| crystal | symmetry | system | experiment | functional | computed bandgap energy [eV] |
|---|---|---|---|---|---|
| InSrGeH | P3m1, no. 156 | lattice fixed to that of SrInSnH | - | GGA-PBEsol | 0.30 |
| beta-TeO3 | - | +3% uniaxial deformation along [0001] | unstrained TeO3 (R-3c): band gap = 3.1 eV (reanalysis of a published diffuse reflectance spectrum) | HSE | 2.67 |
| MgPb2SnS4 | C2/m | at 3 GPa | - | DD-r2SCANH | 0.76 |
| ZrBaO3 | I4/mcm, no. 140 | (001)-plane biaxial strain: +1.5% | unstrained ZrBaO3 (perovskite, Pm-3m): band gap = 5.0 eV (powder, optical spectroscopy) | DSH | 5.84 |